[DFT-PBEsol] BaLaCuS2Se (space group Cmcm): average ε_∞ = 6.856, polarization-averaged long-wavelength refractive index = 2.618
[DFT-PBEsol] HfS2 (space group C2/m) (remark: doubtful): average ε_∞ = 10.69, polarization-averaged long-wavelength refractive index = 3.269 [experiment: HfS2 (P-3m1): electronic permittivity = 6.2 (in the basal plane), refractive index = 2.49]
[r2SCAN+D3(BJ)] ordered CsSnBr0.25Cl2.75 (space group Pm): average ε_∞ = 3.436, polarization-averaged long-wavelength refractive index = 1.853
[DFT (r2SCAN)] ordered CdSiP1.5As0.5 (space group C2): average ε_∞ = 10.01, polarization-averaged long-wavelength refractive index = 3.164
[DFT-PBEsol] ordered Zn0.5Cd0.5Se0.25S0.75 (space group P1) (remark: doubtful): average ε_∞ = 7.239, polarization-averaged long-wavelength refractive index = 2.691
[DFT (r2SCAN)] La4Se3SF4 (space group Fmm2): average ε_∞ = 5.658, polarization-averaged long-wavelength refractive index = 2.379
[GAM] rock-salt RaSe (space group Fm-3m): average ε_∞ = 4.866, polarization-averaged long-wavelength refractive index = 2.206, birefringence (n_e − n_o) = 0.000
[DFT-PBEsol] Li2CsSb (space group Pmmn) (remark: doubtful): average ε_∞ = 6.655, average lattice thermal conductivity at 300 K = 1.090 W/m-K, isotropic average of the lattice thermal conductivity tensor at 300 K in the absence of isotopic disorder = 1.103 W/m-K, polarization-averaged long-wavelength refractive index = 2.580